First-principles data

Calculations on CaIn2O4 in Cmcm (+1% biaxial strain in the (100) plane) with HSE06 yield a longest Ca bond length in the first coordination shell of 2.496 angstrom and a lattice strain Δd/d_0 of the (100) planes of -0.529 %.
With HSE06, we obtain for Hg4SSe3 in Pmmm (remark: without LO-TO splitting) an ω_max(Γ) of 181 cm^-1.
Calculations on IrPtAl2 in Cmme (on the lattice of IrCuAl2) with PBEsol yield a DOS near E_F (about ±0.2 eV) of 0.425 states/eV per atom.
Calculations on ordered WVSi₁.₅Ge₀.₅ in Pm with WC yield a DOS near E_F (about ±0.2 eV) of 0.604 states/eV per atom.
Calculations on Ba₃Sc₂ZrS₉ in P3̄m1 with LDA (remark: doubtful: it includes the strain energy of another functional's geometry) yield a formation enthalpy of -2.1 eV atom⁻¹.
Calculations on GaAl₂BSb₄ in Pm with optPBE-vdW yield a transverse sound velocity v_t of the polycrystalline aggregate of 2.674 km/s and an elastic Debye temperature θ_D of 293.3 K.
Calculations on CsCaSb in P4/nmm with optB88-vdW (remark: doubtful) yield a hole effective mass m_h* harmonically averaged over directions of 3.105 m₀.
Calculations on Sc₂HfIn₃ in P4/mmm with r2SCAN yield a phonon-limited basal-plane resistivity at 300 K of 20.41 micro-ohm cm, a phonon contribution to the c-axis resistivity at 300 K of 37.30 micro-ohm cm, an e-ph coupling constant of 0.232 and an electronic mean free path ℓ at 300 K of 7.125 nm.
With RPA@r2SCAN, we obtain for V2Mn3 in I4/mmm a formation enthalpy of -0.2 eV atom⁻¹.
Calculations on HfNb₃Ta₄Ge₄ in Amm2 with PBEsol yield a DOS near E_F (about ±0.4 eV) of 0.508 states/eV per atom and a max. Γ phonon freq. (computed cell) of 274.0 cm^-1.
Calculations on La₂CuAuZn₄SnGe in Amm2 with AM05 (remark: doubtful: it includes the strain energy of another functional's geometry) yield a mixing energy relative to La₂CuAuZn₄Ge₂ and La₂CuAuZn₄Sn₂ in the Amm2 structure of -2.513 meV per atom.
Calculations on fcc Ir in Fm-3m (-0.8% biaxial strain in the (111) plane) with PBEsol yield a V/N of 14 Å³/atom. In experiments on unstrained Ir (Fm-3m), the volume is 14.15 Å³/atom (diffraction).
With PBEsol, we obtain for CdCuSb₂ in Amm2 (cell parameters taken from AuCuSb₂) a calculated VBM–CBM gap of 0.0 eV.
Calculations on SiC in Imm2 with r2SCAN yield a longest Si bond length in the first coordination shell of 1.924 angstrom.
With LDA, we obtain for CoPt₂Ni in P2/m a DOS near E_F (about ±0.2 eV) of 1.300 states/eV per atom, a mean Fermi velocity ⟨v_F⟩ of 2.940 10⁵ m/s, a spin polarisation near the Fermi level of -62.60 % and a highest spin magnetic moment among all atomic sites of 1.791 μ_B.
With HSE06, we obtain for TaCr2S6 in C2/m (remark: doubtful: it includes the strain energy of another functional's geometry) a formation enthalpy of -0.9 eV atom⁻¹.